Calculated properties

Q: What does MACE-MPA-0 (machine-learned potential) give for InTiZr4 [No. 123]?
A: The heat of formation is -0.08 eV atom⁻¹.

Task: estimate the r²SCAN result for ordered Mg0.5Zn0.5Se [No. 160] (ε_biax = +1.5% in the (0001) plane).
Answer: lattice constant a 4.161 angstrom, c 19.95 angstrom, crystallographic density D_x 4.125 g cm⁻³, average nearest-neighbor distance 2.495 angstrom, minimum first-shell coordination distance d_min of Mg 2.550 angstrom and d_max from Mg to its first coordination shell 2.579 angstrom

Task: estimate the r²SCAN result for HgCs2GeSe4 [No. 82].
Answer: volume per atom 34.8 Å^3/atom

Q: What does r²SCAN give for AlIn5Sb6 [No. 156] (remark: without LO-TO splitting)?
A: The maximum zone-center phonon frequency (no LO-TO splitting) is 309 cm^-1.

Q: What does GGA-PBEsol give for Al3Rh2 [No. 164] (at the lattice parameters of Pt2Al3) (remark: without LO-TO splitting)?
A: The maximum zone-center phonon frequency (no LO-TO splitting) is 324 cm^-1.

Task: estimate the GGA-PBEsol result for ZnBeSeTe [No. 160] (+4.5% strain along the [1-100] axis, no transverse cell relaxation) (remark: doubtful).
Answer: mean high-frequency relative permittivity 7.613 and n_avg (long-wavelength limit, mean over directions) 2.759

Q: What does GGA-PBEsol give for Pt5Ag [No. 12]?
A: The bulk modulus B_0 is 254 GPa.

Task: estimate the DD-r2SCANH result for 4H-SnS2.
Answer: calculated E_gap 2.35 eV
Experimentally, SnS2 (P63mc) has a band gap of 2.22 eV (4-layer polytype, optical absorption).

Q: What does GGA-PBEsol give for CdGa4Bi4Se [R3m] (remark: without LO-TO splitting)?
A: The maximum zone-center phonon frequency (no LO-TO splitting) is 221 cm^-1.

Task: estimate the OFR2 result for TiCu3 [No. 225].
Answer: heat of formation -0.07 eV atom⁻¹

Task: estimate the r²SCAN result for PdPtAuCu2 [Cm].
Answer: minimum first-shell coordination distance d_min of Pt 2.621 angstrom and d_max from Pt to its first coordination shell 2.794 angstrom

Task: estimate the r²SCAN result for t-NbLaO4.
Answer: volume per atom 14.2 Å^3/atom
In the lab, NbLaO4 (C2/c) shows a volume of 13.85 Å³/atom (diffraction).

Task: estimate the LDA result for ZrRhPtAu [Pmmm].
Answer: volume per atom 15.7 Å^3/atom

Q: What does GGA-PBEsol give for In2CaO4 [No. 227] (ε_biax = -2.4% in the (001) plane) (remark: without LO-TO splitting)?
A: The maximum zone-center phonon frequency (no LO-TO splitting) is 590 cm^-1.

Task: estimate the r²SCAN result for Cd4HgS4Te [Imm2] (+2% biaxial strain in the (001) plane, other dimensions held).
Answer: minimum optical phonon frequency ω_min at the Γ point (imaginary modes negative) 29.15 cm^-1

Task: estimate the HSE03 result for W2V2CN3 [No. 25].
Answer: calculated E_gap 0.00 eV

Task: estimate the MACE-MPA-0 (machine-learned potential) result for GaAl2MgBa [No. 22].
Answer: volume per atom 25.0 Å^3/atom

Q: What does HISS give for SnZnMn [No. 129] (remark: not the ground state; without LO-TO splitting)?
A: The maximum zone-center phonon frequency (no LO-TO splitting) is 202 cm^-1.

Task: estimate the GGA-PBEsol result for Cu3Pt2 [No. 12].
Answer: minimum optical phonon frequency ω_min at the Γ point (imaginary modes negative) 106.2 cm^-1, EPC constant λ 0.157 and electronic mean free path at T = 300 K 17.63 nm

Task: estimate the GGA-PBEsol result for infinite-layer CuSrO2 [No. 123] (+3.6% strain along the [110] axis, no transverse cell relaxation).
Answer: density of electronic states g(E) within roughly 0.2 eV on either side of the Fermi level 0.190 states/eV per atom, average band velocity magnitude at E_F 6.476 10⁵ m/s, polarization-averaged intraband plasma energy 4.015 eV, ⟨ρλ⟩ (orientational average) 20.49 10⁻¹⁶ Ω m², strain energy E_s 14.63 meV atom⁻¹ and stress along the uniaxial loading direction (positive for tension) 9.783 GPa

Task: estimate the r2SCAN+SOC result for CaScCu2Si2 [P-3m1] (on the lattice of CaScCu2Ge2).
Answer: density of electronic states g(E) within roughly 0.2 eV on either side of the Fermi level 0.377 states/eV per atom

Task: estimate the HSE06 result for Ti2Sn [P63/mmc] (+1.5% biaxial strain in the (0001) plane).
Answer: strain energy E_s 7.914 meV atom⁻¹ and mean in-plane stress σ_∥ (positive = tensile) 4.615 GPa

Q: What does HSEsol give for Nb4Ta3 [No. 139] (remark: without LO-TO splitting)?
A: The maximum zone-center phonon frequency (no LO-TO splitting) is 207 cm^-1.

Q: What does GGA-PBEsol give for δ′-NbN [No. 194] (uniaxial strain ε = +0.8% along [0001])?
A: The minimum optical phonon frequency ω_min at the Γ point (imaginary modes negative) is 178.7 cm^-1, the e-ph resistivity at 300 K (I ∥ ab) is 16.83 μΩ cm, the ρ_ph(300 K) along c is 13.47 μΩ cm, the EPC constant λ is 0.183 and the electronic mean free path at T = 300 K is 15.33 nm.
Experimentally, unstrained NbN (cubic, Fm-3m) has a resistivity of 58 μΩ cm. Experimentally, unstrained NbN (phase not stated) has a resistivity of 78 μΩ cm and an electron–phonon coupling constant of 0.95 (femtosecond pump-probe reflectivity).